Computed values

* Mo$_2$TiC$_3$ (space group I4/mmm): PET-OMAD-S (machine-learned potential) bulk modulus B$_0$ 295 GPa
* rocksalt ZrN, uniaxial [001] strain of +2.4%: HSEsol calculated bandgap energy 0.00 eV [measured: unstrained ZrN (Fm-3m): band gap = 0 eV (a metal, no gap)]
* ZnCdCl$_4$ (space group P222$_1$): DFT-r2SCAN D$_{calc}$ 3.156 g/cm³, mean nearest-neighbour (NN) spacing 2.347 Å, cell parameter along the b axis 10.98 Å, average distance from the Cl site to its 2 nearest neighbors 2.382 Å
* Hf$_4$ZnSnC$_2$ (space group P$\bar{6}$m2): DFT-r2SCAN density of electronic states g(E) within roughly 0.2 eV on either side of the Fermi level 0.349 states/eV per atom
* AgCuHgGeSe4 (space group I-4), +0.5% biaxial strain in the (100) plane: DFT-PBEsol E$_{strained}$ − E$_{unstrained}$ 0.187 meV per atom, mean in-plane normal stress in the tension-positive convention 0.255 GPa
* SrCaOTe (space group P6$_3$mc): DFT-PBEsol elastic Debye temperature θ$_D$ 232.9 K
* ZrNb$_4$ (space group C2/m): r2SCAN+SOC calculated bandgap energy 0.00 eV
* Ga$_4$Al$_3$PAs$_6$ (space group R3m), ε = +3% along [0001], all other strain components zero: DFT-HSE06 wavenumber of the lowest-lying optical phonon at the Brillouin zone centre (negative if imaginary) 38.90 1/cm